Ge1 Mo1 Ru1 Si1 (space group Pmm2) was studied in PET-OMat-S (machine-learned potential), where its energy of formation equals -0.18 eV/atom. ZrSe2 (space group Pca21) was studied in r²SCAN, where its energy relative to the P21/c structure equals 40.36 meV/atom. Measurements on Si3N4 (P63/m) find a volume of 10.39 Å³/atom (150 K, diffraction). β-Si3N4 (space group P63/m) was studied in MACE-MPA-0 (machine-learned potential), where its volume equals 10.6 Å³/atom. Within r²SCAN+SOC, Ge4 W1 Zr1 (space group P2) (+0.5% biaxial strain in the (001) plane) is found to have a density of states within about 0.4 eV of the Fermi level of 0.332 states/eV per atom. Within GGA-PBE, CaHBr (space group P63/mmc) (on the lattice of CaHI) (remark: without LO-TO splitting) is found to have a top optical phonon of 810 cm-1. Mg8 Ni3 Pt3 Si2 (space group R32) was studied in GGA-PBE, where its lattice constant a equals 7.109 Å and its lattice constant c equals 16.84 Å. As measured, As (R-3m) has a bulk modulus of 59 GPa. As (space group Pm-3m) was studied in PBE+D3(BJ), where its bulk modulus equals 86 GPa. Hf2 S8 Ti1 Zr1 (space group P2/m) was studied in GLLB-SC (remark: doubtful), where its mean electron mass equals 0.72 m_e.